Simulation summary

perovskite AlTi₃C; LDA; atomic volume: 14 Å3/atom
TiZrN (#65); HSE06; atomic volume: 14 Å3/atom
SnCaO₃ (#74); LDA; atomic volume: 12 Å3/atom; vs observed: SnCaO3 (Pm-3m): volume 10.97 Å³/atom (diffraction)
CaSrO₄ (#5); PBEsol; atomic volume: 14 Å3/atom